Calculated properties

compound, symmetry, case, method, remark, result, observed
LiNbO3-type ZnGeO₃, "R3c, no. 161", -, HSE, -, volume 9.5 Å³ per atom, -
BaLiSi, "P6₃/mmc, no. 194", cell parameters taken from BaZnSi, HSE, -, calculated band gap 0.00 eV, -
GaNbO4, P1, P1 order with 59% unlike pairs, MACE-MPA-0 (machine-learned potential), -, energy of formation -2.36 eV per atom, -
NaTbTe₂, "R3̄m, no. 166", -, HSE, -, volume 32.0 Å³ per atom, -
Ca2Rh3Pt, R-3m, at 2.5 GPa, CHGNet 0.3.0 (machine-learned potential), -, volume 18.2 Å³ per atom, -
Sn₃HfSSe₇, "Cm, no. 8", +1% strain applied along the [010] axis, r2SCAN+rVV10, -, longest distance from Sn to its first shell of neighbours 2.756 Å; mean transverse strain -0.286 %, -
CuMnS2, P63/mmc, -, GGA-PBEsol, -, density 4.832 g/cm³; mean distance to the nearest neighbour 2.174 Å; lattice constant a 3.247 Å; lattice constant c 13.74 Å; mean distance from the Mn site to its 6 nearest neighbours 2.279 Å, -
VRh₈, "I4/mmm, no. 139", -, GFN1-xTB (tight binding), -, bulk modulus 190 GPa, -
Na2InH5, P4/mmm, -, N12, -, mean electron mass 0.39 electron masses, -
PuSb, Fm-3m, -, r²SCAN, -, density of states within about 0.2 eV of the Fermi level 2.550 states/eV per atom; mean Fermi velocity 1.014 10⁵ m/s; spin polarisation near the Fermi level 97.55 %; largest spin moment on one atom 5.106 μB; energy relative to the Pm-3m structure -154.9 meV/atom, ordered moment = 0.63 μB (for Pu)
Hf₂NbSnS₈, "P2/m, no. 10", "+2% uniaxial deformation along [001], cell otherwise fixed", DFT-LDA, -, density of states within about 0.4 eV of the Fermi level 0.278 states/eV per atom, -
ScVO₃, "Pnma, no. 62", -, HSE, -, calculated band gap 2.42 eV, -
Sc₅OsPd₄, "P4/mmm, no. 123", -, GGA-PBEsol, -, elastic constant C33 190.1 GPa; elastic constant C44 54.95 GPa; Poisson's ratio (Hill average) 0.326; longitudinal speed of sound in a polycrystal 5.001 km/s; transverse speed of sound in a polycrystal 2.542 km/s; elastic Debye temperature 329.1 K, -
Y₃PdNiCuSi₃, "P6̄, no. 174", -, TM, -, density of states within about 0.2 eV of the Fermi level 0.315 states/eV per atom, -
Na3YCl6, R-3, -, GGA-PBEsol, -, volume 26.2 Å³ per atom, "Na3YCl6 (P21/c): volume = 25.23 Å³/atom (293 K, diffraction)"
HfPdNiAl, P-6m2, -, PET-OMat-S (machine-learned potential), -, shear modulus (Hill average) 57.52 GPa; Young's modulus (Hill average) 153.1 GPa; elastic constant C11 230.6 GPa; elastic constant C12 121.5 GPa; elastic constant C13 99.60 GPa; elastic constant C33 253.1 GPa, -
ZrTe, P-6m2, -2.4% uniaxial strain along [11-20], PET-OMAD-S (machine-learned potential), -, "energy relative to the unstrained cell 4.889 meV/atom; uniaxial stress, positive in tension -2.846 GPa", -
Ga4Al3Sb4As3, Imm2, -, HSE, -, calculated band gap 1.14 eV, -
CdSnSTe, "P2₁/m, no. 11", -, GGA-PBEsol, -, mean distance from the Cd site to its 6 nearest neighbours 2.863 Å, -
K₂CdSnCl₆, "R3, no. 146", cell parameters taken from K₂CdSnBr₆, HLE16, -, calculated band gap 3.50 eV, -
InGaO₃, "P6₁, no. 169", -3% strain applied along the [0001] axis, r²SCAN, -, "energy relative to the unstrained cell 3.457 meV/atom; uniaxial stress, positive in tension -2.171 GPa", -
NbV4Rh5, P4/mmm, -, BEEF-vdW, -, volume 14.2 Å³ per atom, -
Sr₂AuAl, "R3m, no. 160", cell parameters taken from Sr₂RhAl, vdW-DF-cx, -, density of states within about 0.2 eV of the Fermi level 0.955 states/eV per atom; mean Fermi velocity 3.554 10⁵ m/s, -
S, "R3̄, no. 148", pressurized to 1.5 GPa, rev-vdW-DF2, -, volume 20.8 Å³ per atom, "S (R-3) at ambient pressure: volume = 23.56 Å³/atom (183 K, diffraction)"
WAl₃, "I4/mmm, no. 139", -, HSE, -, calculated band gap 0.00 eV, -
V3GaN, Cmcm, -, r2SCAN+rVV10, -, density of states within about 0.2 eV of the Fermi level 0.741 states/eV per atom, -
La₂Sb, "I4/mmm, no. 139", +1.2% equibiaxial strain in (001), PET-OMat-S (machine-learned potential), -, "energy relative to the unstrained cell 2.232 meV/atom; mean in-plane stress, positive in tension 0.880 GPa", -
TiBi, "Pm3̄m, no. 221", -, GGA-PBEsol, -, volume 20.9 Å³ per atom, -
Hf₃Nb₄N₇, "R3̄m, no. 166", pressurized to 6 GPa, r²SCAN, -, lattice constant a 3.138 Å; lattice constant c 53.44 Å; density 10.99 g/cm³; mean distance to the nearest neighbour 2.205 Å; mean distance from the Hf site to its 6 nearest neighbours 2.223 Å, -
YWO₄, "I4₁/a, no. 88", -, r²SCAN, -, calculated band gap 0.00 eV, -
Zn2PbS3, P-3m1, -, r²SCAN, -, mean electron mass 0.22 electron masses, -
C10H22, P-1, -, optB88-vdW, doubtful, hole mass (harmonic mean over directions) 2.550 m_e, -